| Formula | Symmetry | System | Theory | Remark | Volume [Å³ per atom] | experimental value |
|---|---|---|---|---|---|---|
| zircon-type ScVO4 | - | - | HSE06 | - | 11.7 | volume 11.79 Å³/atom (296 K, diffraction) |
| RbCl2F | P4/mmm, #123 | -0.5% uniaxial strain along [100] | LDA | - | 24.3 | - |
| VRh | Cmmm, #65 | - | HSE06 | - | 13.2 | VRh (P4/mmm): volume 13.58 Å³/atom (diffraction) |
| Hf2Ti2SSe7 | P3m1, #156 | - | vdW-DF2 | - | 26.4 | - |
| MoPt | Pmma | -1.6% biaxial strain in the (010) plane | MS-PBEl | - | 14.6 | - |
| HfZn3Ga3 | R-3m | - | r²SCAN+SOC | - | 17.7 | - |
| HfPdNi | I4mm, #107 | - | AM05 | - | 15.0 | - |
| Rb2NaLiSe2 | P-4m2, #115 | - | r²SCAN | - | 29.0 | - |
| TlPbTeI | R3m, #160 | - | GGA-PBEsol | - | 37.0 | - |
| SnHf3O8 | Immm, #71 | - | MS-PBEl | - | 12.5 | - |
| ZnIn4N4S | R3m, #160 | -1% biaxial strain in the (0001) plane | r²SCAN+SOC | - | 16.1 | - |
| GaAl2P3 | I-4m2, #119 | - | GGA-PBEsol | - | 20.3 | - |
| In3GaB2As6 | P3m1, #156 | - | GGA-PBEsol | - | 22.1 | - |
| NbWRuC | P-6m2, #187 | - | GGA-PBEsol | - | 13.1 | - |
| RbK2TeF | P4/mmm, #123 | - | SevenNet-0 (machine-learned potential) | - | 31.2 | - |
| SiSe2 | Ibam, #72 | - | PET-OMat-S+D3(BJ) (machine-learned potential) | doubtful: it relaxed to a cell whose proportions differ from the given one's by over 8% | 27.1 | volume 28.25 Å³/atom (diffraction) |
| L12 TaCo3 | Pm-3m, #221 | -0.75% biaxial strain in the (001) plane | r²SCAN | - | 11.6 | unstrained TaCo3 (Pm-3m): volume 12.36 Å³/atom (diffraction) |
| In6PAs4Sb | P3m1 | - | r²SCAN | - | 29.1 | - |
| Ba2AsCl | P4/mmm, #123 | - | GGA-PBEsol | - | 34.2 | - |
| Sr2Ca2SbBiO | I4mm, #107 | +1% uniaxial strain along [001] | BLYP | - | 30.0 | - |
| Cu3Si | Pm-3m, #221 | - | WC | - | 11.6 | - |
| MgHg4SeTe4 | Imm2, #44 | at 2 GPa | r²SCAN | - | 32.2 | - |
| Ba2SrRuO6 | I4/m, #87 | -1% biaxial strain in the (001) plane | PET-OMat-S (machine-learned potential) | not the ground state | 15.8 | - |
| Hf2Pb | I4/mcm, #140 | - | OFR2 | - | 22.4 | - |
| BaAuCuGe2 | I-4m2 | - | GGA-PBEsol | - | 20.8 | - |
| TaNbPt2 | C2/m | - | r²SCAN+SOC | - | 16.2 | - |
| FePt2Rh | I-4m2, #119 | at 4 GPa | rev-vdW-DF2 | - | 14.0 | - |
| Li3Tl | Fm-3m, #225 | at 3 GPa | AM05 | - | 16.7 | Li3Tl (Fm-3m) at ambient pressure: volume 18.55 Å³/atom (diffraction) |
| HfZrSn2S8 | I-4m2, #119 | - | r²SCAN | - | 23.7 | - |
| Zr5ScRu2Pt4 | I4mm | - | r²SCAN+D3(BJ)+SOC | - | 17.8 | - |
| CuGa2AsTe2 | I-4m2, #119 | - | WC | - | 25.9 | - |
| LaSn2Ge2 | P-3m1, #164 | - | MACE-MPA-0 (machine-learned potential) | - | 27.0 | - |